Relaxed structures from a DFT study of interstitial Mg in ZrSiO4 (I41/amd)

They can include metastable forms and reference structures, such as a clean host or a free molecule. Learned potentials proposed many of the starting structures, and made any amorphous part.

A periodic cell (MgO168Si42Zr42, charge -1, atomic moments summing to 0.8 μB), relaxed in r2SCAN:
253
Lattice="-13.2452 0 5.988 -6.6226 -13.2452 0 3.3113 3.3113 14.9701" pbc="T T T"
O -4.525 -8.236 0.339
Si -3.298 -4.971 0.739
O -6.63 -12.788 1.173
O -6.621 -10.335 1.179
O -9.927 -12.816 1.817
O -3.241 -6.198 1.802
O -3.356 -3.759 1.819
Si -6.613 -11.561 2.237
Zr -3.324 -1.664 2.233
Si -6.576 -4.801 2.33
O -5.395 -1.731 2.604
O -7.836 -8.267 2.687
O -5.39 -8.268 2.696
O -1.218 -1.665 2.666
O -7.827 -11.584 3.316
O -11.961 -11.521 3.321
O -7.875 -5.19 3.342
Si -6.503 -2.743 3.301
O -5.324 -5.3 3.356
Zr -9.903 -11.601 3.749
Zr -9.899 -5.022 3.735
Si -6.616 -8.282 3.758
Zr -3.326 -5.004 3.75
O -9.913 -9.518 4.179
O -9.963 -7.091 4.175
O -3.243 -7.082 4.182
O -9.972 -2.921 4.158
O -3.359 -2.891 4.166
O -3.301 -0.444 4.153
O -13.236 -9.461 4.832
O -6.612 -9.52 4.811
O -13.246 -7.03 4.808
O 0.006 -0.435 4.805
O -6.633 -7.116 4.887
O -6.581 -2.886 4.916
O -6.706 -0.293 4.94
Zr -6.605 -11.595 5.23
Zr -13.233 -4.945 5.232
Si -9.929 -1.705 5.227
Si -3.321 -1.662 5.227
Zr -13.188 -11.564 5.342
Si -9.934 -8.3 5.251
Zr -6.614 -5.037 5.289
O -17.788 -11.583 5.686
O -11.11 -11.579 5.685
O -8.681 -11.6 5.674
O -15.336 -11.534 5.671
O -11.153 -4.982 5.67
O -8.709 -4.978 5.687
O -4.521 -4.992 5.698
O -2.081 -4.963 5.675
O -15.332 -8.263 6.316
O -11.15 -8.285 6.326
O -8.715 -8.29 6.324
O -4.516 -8.276 6.324
O -8.733 -1.72 6.319
O -2.088 -1.668 6.29
O -11.162 -1.616 6.273
O -4.517 -1.625 6.318
Si -16.55 -11.571 6.74
Si -9.893 -11.584 6.749
Zr -6.617 -8.292 6.749
Zr -13.246 -8.246 6.738
Si -9.938 -4.966 6.742
Zr -13.245 -1.636 6.731
Zr -6.622 -1.587 6.657
Si -3.295 -4.968 6.751
O -6.609 -10.374 7.159
O -13.224 -10.326 7.205
O -13.241 -6.168 7.16
O -6.619 -6.188 7.191
O -13.226 -3.728 7.16
O -6.617 -3.736 7.174
O 0.012 0.431 7.157
O -6.596 0.477 7.245
O -16.558 -10.359 7.822
O -9.909 -10.362 7.817
O -9.93 -6.181 7.82
O -3.282 -6.185 7.827
O -9.956 -3.743 7.81
O -3.301 -3.743 7.815
O -9.91 0.447 7.804
O -3.286 0.446 7.82
Zr -16.548 -8.268 8.244
Zr -9.933 -8.265 8.238
Zr -3.301 -8.272 8.25
Si -13.241 -4.948 8.232
Si -6.618 -4.942 8.243
Zr -9.919 -1.646 8.224
Zr -3.321 -1.65 8.226
Si 0.007 1.651 8.225
Si -13.235 -11.541 8.28
O -1.218 -1.65 8.646
O -12.02 -1.639 8.644
O -7.848 -1.631 8.649
O -14.454 -8.272 8.661
O -7.84 -8.273 8.659
O -5.398 -8.273 8.663
O -12.017 -8.248 8.672
O -5.39 -1.639 8.655
O -18.637 -11.587 9.298
O -14.461 -11.542 9.336
O -12.012 -11.539 9.337
O -12.021 -4.96 9.306
O -7.841 -4.955 9.313
O -5.398 -4.961 9.317
O -14.456 -4.948 9.306
O -1.212 1.663 9.294
O 1.222 1.659 9.3
Zr -16.553 -11.584 9.732
Zr -9.925 -11.571 9.726
Si -13.241 -8.261 9.738
Si -6.622 -8.265 9.73
Zr -9.932 -4.951 9.728
Zr -3.305 -4.95 9.738
Si -13.239 -1.653 9.719
Si -6.62 -1.639 9.708
Si -0.001 -1.647 9.72
O -9.933 -2.863 10.148
O -3.307 -2.859 10.144
O -16.549 -9.509 10.176
O -9.93 -9.473 10.152
O -9.929 -7.038 10.161
O -3.316 -7.049 10.159
O -9.935 -0.424 10.151
O -3.303 -0.412 10.155
O -13.243 -9.477 10.815
O -6.626 -9.486 10.797
O -13.247 -7.045 10.813
O -6.631 -7.046 10.8
O -13.231 -2.87 10.795
O -6.627 -2.861 10.788
O -6.619 -0.419 10.786
O -0.003 -0.42 10.784
Zr -13.244 -11.577 11.232
Si -16.538 -8.291 11.245
Si -9.935 -8.258 11.226
Si -3.339 -8.267 11.231
Zr -13.248 -4.957 11.223
Zr -6.622 -4.954 11.225
Si -9.934 -1.644 11.22
Si -3.305 -1.64 11.217
Zr 0.001 1.668 11.212
O -11.155 -4.949 11.649
O -4.53 1.708 11.639
O -2.085 1.719 11.625
O 2.076 1.668 11.648
O -17.772 -11.588 11.651
O -15.334 -11.585 11.663
O -4.53 -4.954 11.657
O -8.715 -4.949 11.65
O -2.092 -4.942 11.651
O -15.326 -8.287 12.329
O -11.153 -8.26 12.301
O -8.72 -8.259 12.303
O -4.564 -8.259 12.292
O -11.153 -1.649 12.293
O -8.716 -1.642 12.291
O -4.533 -1.649 12.275
O -2.08 -1.649 12.278
Si -16.557 -11.583 12.727
Zr -13.243 -8.269 12.736
Zr -6.627 -8.269 12.721
Si -3.309 -4.962 12.73
Si -9.935 -4.948 12.717
Zr -13.248 -1.657 12.716
Zr -6.618 -1.658 12.705
Zr 0.006 -1.632 12.718
Si -3.304 1.705 12.69
O -13.251 -10.363 13.142
O -6.606 -10.353 13.136
O -6.623 -6.187 13.15
O -6.629 -3.754 13.137
O -13.238 -3.745 13.148
O -6.621 0.437 13.131
O 0.002 0.457 13.127
O -13.246 -6.186 13.163
O -3.291 0.468 13.717
O -16.562 -10.365 13.801
O -9.93 -10.332 13.787
O -9.939 -6.172 13.782
O -3.308 -6.175 13.799
O -9.934 -3.733 13.794
O -3.306 -3.747 13.805
O -9.946 0.442 13.794
Zr -9.937 -8.243 14.209
Zr -3.321 -8.245 14.229
Si -13.24 -4.96 14.226
Si -6.616 -4.966 14.221
Zr -3.305 -1.662 14.209
Zr -9.932 -1.641 14.213
Si -6.628 1.655 14.201
Si 0.017 1.671 14.201
O -5.415 -8.273 14.639
O -12.023 -1.65 14.64
O -7.851 -1.671 14.631
O -5.423 -1.71 14.6
O -1.188 -1.669 14.618
O -14.447 -8.32 14.681
O -12.009 -8.267 14.657
O -7.86 -8.295 14.663
O -12.016 -4.96 15.293
O -7.844 -4.979 15.283
O -5.397 -4.96 15.293
O -14.458 -4.949 15.299
O -7.859 1.636 15.264
O -5.405 1.662 15.257
O -1.212 1.687 15.252
O 1.222 1.65 15.288
Zr -3.296 1.645 15.618
Si -13.218 -8.294 15.749
Si -6.623 -8.285 15.719
Zr -9.925 -4.927 15.713
Zr -3.305 -4.87 15.75
Si -6.621 -1.723 15.693
Zr -9.948 1.667 15.718
O -3.325 -0.459 15.917
O -16.577 -9.487 16.145
O -9.886 -7.028 16.108
O -9.932 -2.856 16.14
O -9.926 -0.421 16.139
O -3.291 -2.796 16.17
O -9.985 -9.512 16.267
O -13.139 -9.507 16.836
O -6.607 -7.065 16.786
O -13.258 -7.044 16.788
O -13.236 -2.863 16.783
O -6.658 -2.939 16.764
O -6.593 -0.521 16.772
Si -9.845 -8.189 17.215
Zr -6.615 -4.987 17.221
Zr -13.242 -4.945 17.223
Si -9.925 -1.637 17.215
Zr -6.688 1.546 17.155
O -11.144 -4.956 17.634
O -8.714 -4.966 17.638
O -4.498 1.399 17.58
O -8.747 1.687 17.637
O -15.387 -8.276 18.3
O -11.087 -8.221 18.285
O -8.709 -1.651 18.284
O -11.15 -1.629 18.278
Mg -4.569 3.081 18.426
Zr -13.307 -8.184 18.736
Si -9.93 -4.947 18.717
Si -9.956 1.679 18.714
O -13.262 -6.104 19.131
O -13.222 -3.699 19.142
O -6.447 2.829 19.116
O -9.937 0.457 19.781
O -9.964 2.896 19.786
Si -13.244 -4.912 20.221
O -12.003 -1.615 20.634

A periodic cell (MgO64Si16Zr16, charge +1, atomic moments summing to 0.8 μB), relaxed in r2SCAN with forces of up to 0.19 eV/Å left:
97
Lattice="6.6226 -6.6226 5.988 6.6226 6.6226 5.988 -6.6226 -6.6226 5.988" pbc="T T T"
O 1.237 -1.693 2.647
O -1.204 -1.678 2.666
Si 0.022 -1.722 3.722
Zr 3.418 1.551 3.687
O 3.331 -0.47 4.129
O 3.317 -2.884 4.156
O 0.022 -2.93 4.791
O 0.063 -0.55 4.814
Zr 0.031 -4.949 5.227
Si 3.324 -1.672 5.228
O 2.127 -4.984 5.641
O 4.595 1.599 5.638
O -2.067 -4.956 5.66
O 4.571 -4.977 5.659
O -4.505 -4.94 5.651
O 2.192 1.542 5.655
O 2.114 -1.658 6.307
O 4.552 -1.657 6.277
Si 3.34 -4.977 6.721
Si -3.288 -4.95 6.722
Zr 0.016 -1.659 6.726
Zr 6.629 -1.638 6.707
Si 3.409 1.594 6.738
Zr 6.66 4.985 6.733
O 0.041 -3.727 7.146
O 6.629 2.887 7.149
O 0.029 -6.163 7.161
O 6.735 -6.167 7.177
O 6.64 -3.719 7.156
O 6.656 0.439 7.151
O 3.343 2.88 7.734
O -3.295 -6.19 7.786
O 3.296 -6.21 7.781
O -3.279 -3.751 7.822
O 3.339 -3.755 7.789
O 3.376 0.417 7.83
Zr -3.321 -8.301 8.222
Zr 3.337 -8.277 8.244
Si 0.049 -4.934 8.217
Si 6.675 -4.932 8.236
Zr 3.306 -1.671 8.217
Si 6.644 1.664 8.218
O -1.211 -8.272 8.649
O 1.229 -8.259 8.611
O 5.393 -1.587 8.598
O -1.226 -1.677 8.652
O 1.224 -1.64 8.651
O 7.86 -1.649 8.719
O 5.406 -5.024 9.248
O -1.179 -4.953 9.275
O 1.253 -4.94 9.292
O 7.889 -4.828 9.341
O 5.419 1.668 9.285
O 7.865 1.654 9.289
Si 0.029 -8.267 9.711
Zr 3.32 -4.964 9.709
Si 0.002 -1.637 9.718
Si 6.562 -1.564 9.697
Zr 3.341 1.653 9.727
Zr 9.962 1.682 9.709
O 3.32 -9.491 10.129
O 3.313 -7.061 10.142
O 3.327 -2.865 10.13
O 10.04 -0.4 10.102
O 9.949 -2.87 10.234
O 3.322 -0.426 10.157
O 0.039 -9.482 10.784
O 0.025 -7.047 10.777
O -0.007 -2.852 10.797
O 6.49 -2.784 10.776
O 0 -0.408 10.782
O 6.579 -0.383 10.801
Zr 0.03 -11.57 11.214
Si 3.32 -8.28 11.214
Zr 6.465 -5.135 11.218
Zr 0.029 -4.949 11.212
Mg 8.283 -3.31 11.155
Si 3.307 -1.654 11.206
Si 10.067 -1.54 11.212
O 2.048 -4.949 11.647
O 4.425 -4.924 11.625
O 8.726 -1.684 12.171
O 2.109 -8.28 12.3
O 4.54 -8.283 12.285
O 2.097 -1.664 12.28
O 4.507 -1.643 12.31
O 11.199 -1.562 12.329
Si 3.254 -4.957 12.717
Zr 6.536 -1.573 12.747
O 6.756 -3.716 13.087
O 6.582 -6.197 13.18
O 3.295 -6.182 13.776
O 3.289 -3.741 13.791
Zr 3.326 -8.264 14.184
Si 6.666 -4.926 14.191
O 7.88 -4.959 15.271
O 5.432 -4.874 15.253

A periodic cell (MgO64Si16Zr16, charge +1, net moment 1 μB), relaxed in HSE06:
97
Lattice="6.6226 -6.6226 5.988 6.6226 6.6226 5.988 -6.6226 -6.6226 5.988" pbc="T T T"
Mg 1.586 0.101 1.437
O -1.225 -1.725 2.69
O 1.255 -1.505 2.667
Si 0.012 -1.637 3.733
Zr 3.35 1.662 3.754
O 3.346 -0.458 4.137
O 3.322 -2.893 4.166
O 0.064 -2.868 4.791
O -0.027 -0.422 4.814
Zr 0.013 -4.971 5.218
Si 3.313 -1.656 5.236
O 4.479 -4.961 5.63
O -2.092 -4.912 5.588
O 2.082 1.636 5.607
O 2.076 -4.988 5.667
O 4.511 1.648 5.651
O -4.588 -5.112 5.896
O 2.093 -1.654 6.301
O 4.523 -1.655 6.312
Si 3.289 -4.975 6.743
Si -3.198 -4.908 6.733
Zr -0.001 -1.663 6.73
Zr 6.619 -1.643 6.73
Si 3.283 1.644 6.713
Zr 6.474 4.844 6.679
O -0.036 -6.186 7.147
O -0.016 -3.756 7.146
O 6.511 -3.689 7.142
O 6.666 2.775 7.131
O 6.354 -6.095 7.169
O 6.617 0.386 7.159
O -3.17 -6.184 7.792
O 3.309 -6.181 7.826
O 3.304 -3.755 7.812
O -3.217 -3.739 7.827
O 3.285 0.433 7.796
O 3.274 2.852 7.797
Zr 3.311 -8.284 8.223
Si -0.009 -4.971 8.224
Si 6.461 -4.858 8.236
Zr 3.307 -1.667 8.232
Si 6.627 1.602 8.224
Zr -3.174 -8.421 8.272
O 1.241 -8.272 8.647
O 7.83 -1.675 8.645
O -1.224 -1.642 8.64
O 1.214 -1.65 8.638
O -1.172 -8.312 8.665
O 5.386 -1.669 8.669
O 7.854 -5.099 9.065
O -1.217 -4.981 9.315
O 1.206 -4.981 9.298
O 5.402 1.636 9.283
O 7.832 1.616 9.315
O 5.368 -4.869 9.397
Si 0.051 -8.286 9.737
Zr 3.268 -4.976 9.746
Si 6.617 -1.671 9.725
Si -0.004 -1.648 9.713
Zr 3.325 1.639 9.674
Zr 9.909 1.61 9.742
O 3.32 -7.083 10.146
O 9.885 -2.889 10.141
O 9.899 -0.458 10.139
O 3.266 -9.537 10.162
O 3.263 -2.875 10.171
O 3.334 -0.432 10.164
O -0.019 -2.902 10.746
O 0.029 -9.507 10.797
O 0.014 -7.068 10.799
O 6.661 -2.905 10.786
O 6.603 -0.453 10.801
O -0.01 -0.434 10.792
Zr -0.082 -11.579 11.21
Si 3.312 -8.302 11.219
Zr -0.004 -4.979 11.228
Si 3.334 -1.655 11.236
Si 9.858 -1.671 11.213
Zr 6.589 -4.975 11.272
O 2.091 -5.004 11.64
O 4.52 -4.984 11.683
O 2.103 -8.303 12.305
O 4.537 -8.298 12.284
O 4.566 -1.73 12.298
O 8.65 -1.653 12.284
O 11.024 -1.666 12.31
O 2.163 -1.569 12.366
Si 3.292 -5.009 12.726
Zr 6.638 -1.658 12.714
O 6.634 -6.184 13.157
O 6.637 -3.764 13.156
O 3.295 -6.208 13.806
O 3.284 -3.795 13.811
Zr 3.306 -8.279 14.212
Si 6.634 -4.975 14.24
O 5.395 -4.963 15.293
O 7.835 -4.975 15.342

A periodic cell (MgO64Si16Zr16, charge -1, net moment 1 μB), relaxed in HSE06:
97
Lattice="6.6226 -6.6226 5.988 6.6226 6.6226 5.988 -6.6226 -6.6226 5.988" pbc="T T T"
O -1.262 -1.617 2.739
O 1.164 -1.61 2.781
Si -0.054 -1.626 3.826
Zr 3.313 1.662 3.753
O 3.256 -2.862 4.143
O 3.253 -0.41 4.156
O -0.063 -2.853 4.875
O -0.056 -0.409 4.886
Si 3.248 -1.64 5.199
Zr 0.039 -4.969 5.28
O -4.508 -4.968 5.669
O -2.07 -5.009 5.689
O 2.117 -4.909 5.672
O 4.543 -4.944 5.668
O 2.07 1.667 5.687
O 4.47 1.676 5.666
O 4.475 -1.64 6.247
O 2.047 -1.647 6.31
Si -3.298 -4.964 6.749
Si 3.33 -4.955 6.737
Zr 6.606 -1.642 6.744
Si 3.28 1.679 6.75
Zr -0.064 -1.635 6.767
Zr 6.595 5.039 6.87
O 6.683 -3.736 7.148
O 0.065 -6.156 7.235
O 6.616 -6.141 7.199
O 0 -3.72 7.204
O 6.646 0.467 7.174
O 6.57 2.9 7.19
O -3.317 -6.162 7.833
O 3.335 -6.187 7.8
O -3.309 -3.734 7.817
O 3.314 -3.742 7.803
O 3.281 0.45 7.796
O 3.31 2.874 7.847
Zr 3.299 -1.635 8.132
Zr -3.392 -8.261 8.17
Zr 3.296 -8.287 8.268
Si 0.027 -4.924 8.289
Si 6.678 -4.915 8.253
Si 6.629 1.681 8.254
O 5.407 -1.66 8.442
O -1.237 -8.267 8.674
O 1.203 -8.29 8.692
O -1.281 -1.601 8.666
O 7.742 -1.62 8.712
O 1.202 -1.669 8.752
O -1.22 -4.958 9.326
O 7.888 -4.962 9.318
O 5.482 -4.896 9.331
O 5.42 1.617 9.338
O 7.855 1.74 9.313
O 1.229 -4.868 9.385
Si -0.039 -8.29 9.748
Zr 3.404 -5.024 9.697
Si -0.094 -1.562 9.742
Zr 3.318 1.642 9.744
Zr 9.934 1.682 9.741
Si 6.429 -1.588 9.833
O 3.542 -2.82 10.113
O 3.361 -0.419 10.097
O 3.307 -9.517 10.191
O 3.261 -7.094 10.18
O 9.907 -2.851 10.174
O 9.909 -0.418 10.192
O -0.02 -9.512 10.808
O -0.012 -7.088 10.823
O -0.016 -2.802 10.811
Si 4.379 -1.514 10.79
O -0.056 -0.377 10.831
O 6.802 -2.88 10.859
O 6.924 -0.344 10.875
Mg 1.909 -2.915 11.04
Zr 0.015 -11.566 11.25
Si 3.288 -8.299 11.259
Zr -0.083 -5.019 11.262
Zr 6.65 -4.906 11.255
Si 9.92 -1.641 11.26
O 4.562 -5.005 11.676
O 2.133 -4.802 11.667
O 2.074 -8.291 12.337
O 4.497 -8.27 12.332
O 11.141 -1.657 12.326
O 8.747 -1.667 12.384
O 4.536 -1.597 12.404
O 1.944 -1.71 12.476
Si 3.356 -4.967 12.749
Zr 6.677 -1.63 12.793
O 6.643 -6.181 13.2
O 6.625 -3.735 13.19
O 3.261 -6.187 13.805
O 3.374 -3.753 13.813
Zr 3.177 -8.274 14.271
Si 6.624 -4.955 14.254
O 5.399 -4.962 15.312
O 7.843 -4.955 15.325

A periodic cell (MgO64Si16Zr16, charge +1, net moment 1 μB), relaxed in DD-RSH-CAM with forces of up to 0.14 eV/Å left:
97
Lattice="6.6226 -6.6226 5.988 6.6226 6.6226 5.988 -6.6226 -6.6226 5.988" pbc="T T T"
Mg 1.585 0.094 1.44
O -1.22 -1.715 2.691
O 1.245 -1.499 2.669
Si 0.009 -1.632 3.734
Zr 3.354 1.663 3.753
O 3.348 -0.469 4.138
O 3.323 -2.886 4.164
O 0.058 -2.859 4.79
O -0.023 -0.427 4.817
Zr 0.012 -4.969 5.22
Si 3.314 -1.658 5.237
O 4.473 -4.965 5.634
O -2.101 -4.92 5.594
O 2.088 1.638 5.61
O 4.503 1.646 5.647
O 2.082 -4.985 5.665
O -4.585 -5.112 5.903
O 2.1 -1.655 6.3
O 4.516 -1.657 6.313
Si 3.287 -4.974 6.743
Si -3.204 -4.91 6.736
Zr -0.002 -1.665 6.729
Zr 6.619 -1.645 6.727
Si 3.284 1.644 6.711
Zr 6.47 4.84 6.678
O -0.029 -6.178 7.146
O -0.012 -3.765 7.145
O 6.507 -3.69 7.148
O 6.657 2.761 7.129
O 6.376 -6.081 7.162
O 6.618 0.387 7.162
O -3.187 -6.175 7.797
O 3.304 -6.173 7.824
O 3.302 -3.763 7.813
O -3.215 -3.743 7.824
O 3.289 0.441 7.794
O 3.28 2.844 7.796
Zr 3.307 -8.282 8.227
Si -0.007 -4.972 8.223
Si 6.469 -4.858 8.235
Zr 3.306 -1.669 8.229
Si 6.627 1.598 8.223
Zr -3.165 -8.426 8.277
O 1.206 -1.651 8.638
O 7.821 -1.677 8.646
O -1.215 -1.647 8.637
O -1.168 -8.313 8.664
O 1.233 -8.276 8.65
O 5.392 -1.667 8.67
O 7.852 -5.095 9.059
O -1.21 -4.983 9.311
O 1.2 -4.98 9.298
O 5.411 1.632 9.284
O 7.826 1.617 9.313
O 5.377 -4.878 9.39
Si 0.047 -8.289 9.737
Zr 3.269 -4.976 9.745
Si -0.005 -1.65 9.713
Si 6.615 -1.672 9.725
Zr 3.33 1.642 9.668
Zr 9.91 1.608 9.745
O 3.314 -7.089 10.148
O 9.886 -2.881 10.142
O 9.896 -0.464 10.14
O 3.271 -9.529 10.162
O 3.27 -2.864 10.173
O 3.335 -0.436 10.161
O -0.019 -2.896 10.747
O 0.024 -9.503 10.795
O 0.014 -7.077 10.797
O 6.654 -2.898 10.786
O 6.605 -0.461 10.801
O -0.015 -0.442 10.787
Zr -0.084 -11.581 11.208
Si 3.312 -8.301 11.219
Zr -0.003 -4.982 11.224
Si 9.854 -1.671 11.213
Si 3.34 -1.649 11.236
Zr 6.584 -4.976 11.28
O 2.098 -4.998 11.643
O 4.512 -4.983 11.682
O 2.111 -8.304 12.305
O 4.529 -8.295 12.282
O 4.565 -1.723 12.298
O 8.65 -1.657 12.28
O 11.009 -1.668 12.312
O 2.185 -1.556 12.372
Si 3.293 -5.005 12.728
Zr 6.64 -1.657 12.714
O 6.631 -6.177 13.159
O 6.632 -3.772 13.156
O 3.295 -6.198 13.806
O 3.291 -3.797 13.811
Zr 3.309 -8.28 14.209
Si 6.633 -4.975 14.241
O 5.403 -4.964 15.296
O 7.83 -4.974 15.338

A periodic cell (MgO64Si16Zr16, charge -1, net moment 1 μB), relaxed in DD-RSH-CAM with forces of up to 0.16 eV/Å left:
97
Lattice="6.6226 -6.6226 5.988 6.6226 6.6226 5.988 -6.6226 -6.6226 5.988" pbc="T T T"
O -1.255 -1.624 2.744
O 1.154 -1.609 2.788
Zr 3.289 1.662 3.74
Si -0.055 -1.623 3.832
O 3.256 -2.85 4.145
O 3.257 -0.413 4.156
O -0.059 -2.845 4.879
O -0.057 -0.416 4.891
Si 3.25 -1.636 5.199
Zr 0.038 -4.972 5.278
O -4.508 -4.969 5.668
O -2.079 -4.997 5.689
O 2.122 -4.911 5.659
O 4.532 -4.945 5.663
O 2.092 1.677 5.678
O 4.495 1.676 5.672
O 4.471 -1.63 6.244
O 2.057 -1.638 6.308
Si -3.304 -4.964 6.744
Si 3.323 -4.951 6.732
Si 3.287 1.685 6.747
Zr 6.61 -1.662 6.76
Zr -0.063 -1.636 6.768
Zr 6.591 5.041 6.888
O 6.68 -3.752 7.141
O 6.644 0.48 7.149
O 0.032 -6.153 7.223
O 6.614 -6.136 7.199
O -0.008 -3.732 7.211
O 6.548 2.884 7.172
O -3.325 -6.158 7.824
O 3.323 -6.182 7.777
O -3.315 -3.744 7.816
O 3.3 -3.735 7.78
O 3.287 0.46 7.783
O 3.316 2.874 7.837
Zr 3.311 -1.64 8.131
Zr -3.39 -8.259 8.169
Si 6.627 1.681 8.245
Zr 3.296 -8.268 8.278
Si -0.01 -4.939 8.284
Si 6.678 -4.918 8.254
O 5.424 -1.656 8.439
O -1.227 -8.263 8.678
O 1.194 -8.286 8.691
O -1.259 -1.625 8.68
O 7.744 -1.619 8.71
O 1.207 -1.668 8.75
O -1.251 -4.96 9.329
O 7.891 -4.961 9.307
O 5.519 -4.881 9.347
O 5.43 1.62 9.33
O 7.848 1.739 9.296
O 1.143 -4.923 9.405
Si -0.036 -8.287 9.747
Zr 3.399 -5.013 9.693
Si -0.07 -1.587 9.746
Zr 3.317 1.651 9.738
Zr 9.935 1.685 9.743
Si 6.444 -1.587 9.835
O 3.554 -2.768 10.106
O 3.396 -0.389 10.092
O 3.309 -9.527 10.201
O 3.246 -7.131 10.179
O 9.915 -2.844 10.176
O 9.916 -0.428 10.189
O -0.015 -9.491 10.814
O -0.017 -7.074 10.821
O 0.036 -2.838 10.807
Si 4.384 -1.495 10.789
O -0.047 -0.411 10.836
O 6.808 -2.869 10.868
O 6.933 -0.344 10.872
Mg 1.955 -2.905 11.051
Zr 0.01 -11.575 11.243
Zr -0.099 -5.048 11.249
Si 3.288 -8.309 11.263
Zr 6.636 -4.902 11.251
Si 9.924 -1.64 11.262
O 4.539 -4.995 11.693
O 2.096 -4.768 11.713
O 2.081 -8.295 12.343
O 4.489 -8.276 12.34
O 11.144 -1.663 12.319
O 8.76 -1.663 12.385
O 4.539 -1.586 12.398
O 1.937 -1.726 12.499
Si 3.341 -4.957 12.759
Zr 6.684 -1.633 12.79
O 6.64 -6.178 13.201
O 6.628 -3.747 13.192
O 3.258 -6.176 13.809
O 3.375 -3.756 13.828
Zr 3.187 -8.272 14.272
Si 6.622 -4.961 14.254
O 5.41 -4.967 15.317
O 7.833 -4.96 15.324

A periodic cell (MgO64Si16Zr16, charge +2), relaxed in HSE06:
97
Lattice="6.6226 -6.6226 5.988 6.6226 6.6226 5.988 -6.6226 -6.6226 5.988" pbc="T T T"
O -1.218 -1.73 2.647
O 1.225 -1.497 2.623
Si 0.003 -1.634 3.724
Zr 3.362 1.667 3.757
O 3.334 -0.462 4.133
O 3.318 -2.892 4.169
O 0.065 -2.866 4.775
O -0.035 -0.42 4.801
Zr 0.022 -4.967 5.211
Si 3.308 -1.655 5.242
O 4.496 -4.973 5.64
O -2.075 -4.894 5.575
O 2.084 1.634 5.601
O 2.084 -4.988 5.664
O 4.521 1.66 5.655
O -4.571 -5.108 5.909
O 2.087 -1.652 6.307
O 4.524 -1.655 6.312
Si 3.296 -4.975 6.745
Si -3.168 -4.895 6.73
Zr -0.004 -1.665 6.729
Zr 6.613 -1.653 6.738
Si 3.282 1.645 6.711
Zr 6.454 4.823 6.673
O -0.035 -6.193 7.144
O -0.008 -3.758 7.141
O 6.499 -3.734 7.129
O 6.615 0.42 7.139
O 6.652 2.841 7.145
O 6.413 -6.177 7.17
Mg -4.975 -6.47 7.473
O -3.119 -6.178 7.789
O 3.329 -6.194 7.817
O 3.303 -3.758 7.821
O -3.204 -3.734 7.832
O 3.286 0.435 7.796
O 3.274 2.86 7.792
Zr 3.286 -8.284 8.245
Si -0.002 -4.975 8.216
Si 6.465 -4.896 8.232
Zr 3.299 -1.665 8.232
Si 6.626 1.619 8.222
Zr -3.162 -8.422 8.289
O 1.233 -8.272 8.645
O -1.23 -1.654 8.649
O 7.822 -1.675 8.642
O -1.172 -8.326 8.664
O 1.208 -1.653 8.654
O 5.384 -1.675 8.664
O 7.869 -5.108 9.05
O -1.202 -4.973 9.321
O 1.21 -4.988 9.297
O 5.4 1.649 9.27
O 7.837 1.625 9.302
O 5.371 -4.895 9.386
Si 0.047 -8.298 9.74
Zr 3.271 -4.968 9.75
Si -0.014 -1.655 9.719
Si 6.611 -1.674 9.726
Zr 3.329 1.644 9.672
Zr 9.915 1.611 9.743
O 3.316 -7.079 10.146
O 9.883 -2.892 10.146
O 9.911 -0.455 10.15
O 3.261 -9.527 10.157
O 3.231 -2.867 10.185
O 3.331 -0.421 10.16
O 0.034 -9.515 10.804
O 0.006 -7.078 10.8
O -0.025 -2.892 10.792
O 6.655 -2.904 10.793
O -0.039 -0.461 10.828
O 6.599 -0.457 10.804
Zr -0.07 -11.578 11.203
Si 3.306 -8.297 11.224
Zr 0.001 -5.012 11.206
Si 9.869 -1.675 11.21
Si 3.292 -1.635 11.237
Zr 6.588 -4.979 11.279
O 2.079 -4.997 11.647
O 4.516 -4.974 11.678
O 2.095 -8.298 12.309
O 4.534 -8.298 12.285
O 4.512 -1.731 12.314
O 11.087 -1.704 12.286
O 8.683 -1.648 12.304
O 2.069 -1.498 12.337
Si 3.29 -5.003 12.727
Zr 6.629 -1.661 12.705
O 6.63 -6.188 13.154
O 6.641 -3.762 13.158
O 3.302 -6.202 13.81
O 3.264 -3.781 13.804
Zr 3.305 -8.275 14.211
Si 6.634 -4.977 14.239
O 5.395 -4.963 15.295
O 7.832 -4.989 15.349
